[GW (G0W0 from PBE)] cubic PbTiO₃: calculated VBM–CBM gap = 3.1 eV
[r2SCAN+rVV10] SrPbHf2O6 (space group Amm2): calculated VBM–CBM gap = 3.9 eV
[r²SCAN] rock-salt RbH (space group Fm3̄m), biaxially strained by +0.75% in the (001) plane: calculated VBM–CBM gap = 3.3 eV [observed: unstrained RbH (Fm-3m): optical gap = 4.91 eV (at an unstated temperature, by optical transmission)]
[DFT-LDA] gold aluminum selenide (AuAlSe₂) (space group Pmn2₁), +1.2% axial strain in the [100] direction: calculated VBM–CBM gap = 0.4 eV
[B3LYP] Cd2 Hg1 Mg2 Te6 Zn1 (space group C2), biaxially strained by +1% in the (100) plane: calculated VBM–CBM gap = 1.9 eV
[GGA-PBE] iridium platinum silicide (IrPtSi₂) (space group P2₁/m): calculated VBM–CBM gap = 0.0 eV
[BLYP] vanadium rhenium sulfide (VReS₄), sheet: calculated VBM–CBM gap = 1.1 eV
[HSE] tin zirconium titanium oxide (Sn₂ZrTiO₆) (space group P4/mmm), at the lattice parameters of Pb₂ZrTiO₆: calculated VBM–CBM gap = 2.5 eV
[GW (G0W0 from PBE)] cinnabar-type HgSe, biaxially strained by +2.25% in the (0001) plane: calculated VBM–CBM gap = 1.2 eV [observed: unstrained HgSe (F-43m): band gap = 0.0 eV (zero-gap material)]
[HSE06@PBE] gallium aluminum arsenide (GaAl₂As₃) (space group P3m1): calculated VBM–CBM gap = 1.9 eV
[GGA-PBEsol] rutile WO₂, biaxially strained by -2.4% in the (001) plane: calculated VBM–CBM gap = 0.0 eV
[GGA-PBEsol] magnesium mercury telluride (Mg₂HgTe₃) (space group I4̄m2): calculated VBM–CBM gap = 1.0 eV
[MS2] fluorite-type SnO₂: calculated VBM–CBM gap = 0.5 eV [observed: SnO2 (rutile, P42/mnm): band gap = 3.7 eV]
[HSE] gold bromide (AuBr), sheet: calculated VBM–CBM gap = 1.4 eV
[HSEsol] indium gallium aluminum arsenide (InGa₂AlAs₄) (space group R3m), -3% axial strain in the [0001] direction: calculated VBM–CBM gap = 0.8 eV
[HSE] Sc3Ga2AlN6 (space group P3m1), +3% biaxial strain in the (0001) plane, other dimensions held: calculated VBM–CBM gap = 3.3 eV